Calculated properties

## tantalum niobium phosphide (TaNb5P6) (space group Amm2, #38), -3% equibiaxial strain in (100)
PBEsol results
cell volume per atom: 15.0 Å^3/atom

## HfTiGe2O8 (space group I-4, #82)
WC results
cell volume per atom: 9.9 Å^3/atom

## Co-Rh-Ni-Al compound Co4RhNiAl6 (space group Imm2, #44), uniaxial strain ε = +0.5% along [001]
PBEsol results
cell volume per atom: 11.7 Å^3/atom

## sodium indium iodide (NaIn4I5) (space group R-3m, #166)
HSE06 results
cell volume per atom: 41.7 Å^3/atom

## titanium nickel sulfide (Ti6NiS2) (space group P-62m, #189)
PET-OMat-S (machine-learned potential) results
cell volume per atom: 14.6 Å^3/atom

## V-W-Fe-Co compound VWFe2Co8 (space group P-4m2, #115)
r²SCAN results
remark: doubtful
cell volume per atom: 11.7 Å^3/atom

## LaYO3 (space group P-6m2), -1.6% biaxial strain in the (0001) plane
PBEsol results
cell volume per atom: 19.7 Å^3/atom

## yttrium aluminum chloride (YAlCl6) (space group C2, #5), -1% equibiaxial strain in (001)
HSE06+D3 results
cell volume per atom: 26.7 Å^3/atom

## Mg-Ag-Ga compound Mg5Ag6Ga (space group Immm, #71)
HSE06 results
cell volume per atom: 18.1 Å^3/atom

## Mg-Hf-Pt-Zn compound MgHfPtZn (space group P4_2/mmc, #131)
r²SCAN results
cell volume per atom: 17.0 Å^3/atom

## gallium aluminum nitride (GaAl2N3) (space group Amm2, #38)
PBEsol results
cell volume per atom: 10.2 Å^3/atom

## wurtzite zinc telluride, uniaxial strain ε = +2% along [11-20]
HSE06 results
cell volume per atom: 29.3 Å^3/atom
lab value: unstrained ZnTe (P63mc): volume 27.59 Å³/atom (diffraction)

## purple plague (AuAl2)
r2SCAN+D4 results
cell volume per atom: 17.9 Å^3/atom
lab value: volume 18.00 Å³/atom (diffraction)

## D022-MgAl3 (space group I4/mmm)
PET-OMat-S (machine-learned potential) results
cell volume per atom: 17.8 Å^3/atom

## InSeCl7 (space group P1, #1), P = 1 GPa
HSE06+D3 results
cell volume per atom: 27.8 Å^3/atom

## W-Ru compound WRu8 (space group I4/mmm, #139)
PBEsol results
cell volume per atom: 13.6 Å^3/atom